When InTe (space group P6_3/mmc) is calculated with r²SCAN+rVV10, the formation energy is -0.44 eV/atom. Experiment gives InTe (I4/mcm) a formation enthalpy of -17.2 kcal/mol, or -0.373 eV/atom (298 K).
We ran DFT-r2SCAN on Mg2NCl (space group R-3m) and found that its formation energy is -1.38 eV/atom.
We ran G0W0@r²SCAN on Y3ScO6 (space group Ibca) and found that its calculated band gap by G0W0 is 6.32 eV.
We ran DFT (LDA) on SnWO4 (space group Pnna) and found that its formation energy is -2.19 eV/atom. Experiment gives SnWO4 (phase not stated) a formation enthalpy of -1163 kJ/mol (298 K).
We ran DFT-r2SCAN on Rb16W7O29 (space group P1) and found that its magnetic moment is 0.00 μB/atom.
We ran r²SCAN+rVV10 on Sr4SbTe2Br (space group I4/mmm) and found that its volume is 36.4 Å³/atom.
When Na3LuF6 (space group Ia-3) is calculated with DFT-r2SCAN, the density is 4.08 g/cm³, the energy above competing phases is 34 meV/atom and the cohesive energy is 4.80 eV/atom.
When MgInO(BO3) warwickite is calculated with r²SCAN+rVV10, the density is 4.81 g/cm³, the energy above competing phases is 8 meV/atom and the cohesive energy is 5.68 eV/atom.
We ran DFT-r2SCAN on BaAgO2 (space group Pnma) and found that its density is 6.79 g/cm³, its energy above competing phases is 57 meV/atom and its cohesive energy is 4.21 eV/atom.
When double perovskite Ba2MgWO6 is calculated with DFT-r2SCAN (remark: without LO-TO splitting), the highest zone-center phonon is 810 cm-1. Measurements on Ba2MgWO6 (Fm-3m) find a highest zone-centre phonon of 812 cm⁻¹ (powder, Raman).
When WS (space group R-3m) is calculated with r²SCAN+D4, the magnetic moment is 0.00 μB/atom.
When ThCo (10-11) (space group P6_3/mmc) (spin-restricted) is calculated with r²SCAN+rVV10, the surface energy is 1.63 J/m2.
When Fe2GaAlB2 (space group Pmm2) is calculated with DFT-r2SCAN (remark: the magnetic order is undecided), the largest atomic moment is 1.46 μB, the magnetisation is 0.48 T and the size of the spin polarisation at Fermi level is 7 %.
We ran DFT-r2SCAN on Rh2NbSn (space group I4/mmm) and found that its volume is 16.1 Å³/atom.
We ran DFT-r2SCAN on Li2GaAlO4 (space group P2/m) and found that its calculated band gap is 5.78 eV.
We ran r²SCAN+U on Mg6V2O9 (space group P-31m) and found that its volume is 9.7 Å³/atom.